Computed values

compound, space group, functional, calculated bandgap energy [eV], experimental value
delafossite CoPdO2, R-3m, r²SCAN+U, 0.0, "band gap 0 eV (a metal, no gap)"
CuScS2, P-3m1, r2SCAN meta-GGA, 0.5, CuScS2 (P3m1): band gap 1.8 eV (optical absorption)